DFT results

HSE predicts that Mg₄CsSbAs₂ (P4/mmm, No. 123) (+2% biaxial strain in the (100) plane, other dimensions held) has an average nearest-neighbor distance ⟨d_NN⟩ of 2.866 Å, a shortest bond length from Mg to its first coordination sphere of 2.636 Å and a distance from magnesium to the furthest atom in its first coordination sphere of 3.255 Å. GGA-PBEsol predicts that Al₆Ag₃Ni₂Co (Pm, No. 6) has a formation energy per atom of -0.32 eV atom⁻¹. r2SCAN+rVV10 gives Pt₂HfSe₅Te (P3m1, No. 156) (on the lattice of VPt2Se5Te) a density of states N(E) averaged over approximately E_F ± 0.2 eV of 0.130 states/eV per atom. PET-OMat-S (machine-learned potential) predicts that Mn2Ga2AlIn (Cm) has a bulk modulus of 92 GPa. r²SCAN gives Sn₂Ni₃Co (P3̄m1, No. 164) (-3.6% biaxial strain in the (0001) plane) a volume of 12.8 Å³ per atom. GGA-PBEsol gives HfNaPO₅ (C2/c, No. 15) (remark: doubtful) a direction-averaged hole mass m_h (harmonic mean) of 0.907 mₑ. GGA-PBEsol predicts that Fe₅Hf (F4̄3m, No. 216) has a density of states N(E) averaged over approximately E_F ± 0.2 eV of 0.889 states/eV per atom, a spin polarisation in the vicinity of the Fermi level of -22.65 %, a G_Hill of 89.95 GPa, a Young's modulus (Voigt–Reuss–Hill average) of 232.9 GPa, a C11 of 290.8 GPa and a C12 of 138.2 GPa. PET-OMat-S (machine-learned potential) gives B2 RuV (started as CsCl type) a bulk modulus of 227 GPa. GGA-PBEsol predicts that hcp Co (P63/mmc) has a volume of 10.4 Å³ per atom. As measured, Co (P63/mmc) has a volume of 11.07 Å³/atom (diffraction). HSE predicts that NbScCa₂O₆ (P4/mmm, No. 123) has a calculated band gap of 2.60 eV. GGA-PBEsol gives Ga₄SiC₄ (P6₃mc, No. 186) (+1.5% biaxial strain in the (0001) plane, other dimensions held) (remark: doubtful: two programs disagree under PBEsol) an E_strain of 7.374 meV atom⁻¹. LDA+SOC predicts that Pt₃Re (P6₃/mmc, No. 194) (remark: doubtful) has a density of states N(E) averaged over approximately E_F ± 0.2 eV of 0.953 states/eV per atom. vdW-DF2 gives RuPbO₃ (P2₁/m, No. 11) (at 2 GPa) a calculated band gap of 0.47 eV. B3LYP gives SnCs₂Cl₃Br (I4mm, No. 107) a calculated band gap of 2.68 eV. r²SCAN predicts that CrC (Fm-3m) (remark: doubtful) has a G_Hill of 109.0 GPa, a Young's modulus (Voigt–Reuss–Hill average) of 288.7 GPa, a C11 of 414.0 GPa, a C12 of 202.4 GPa, a C44 of 111.3 GPa and a Poisson's ratio (Hill) of 0.324. PET-OMat-S (machine-learned potential) predicts that VBaS₃ (Pm3̄m, No. 221) (at 6 GPa) has a volume of 20.1 Å³ per atom. Experiment gives VBaS3 (P63/mmc) at ambient pressure a volume of 22.06 Å³/atom (diffraction).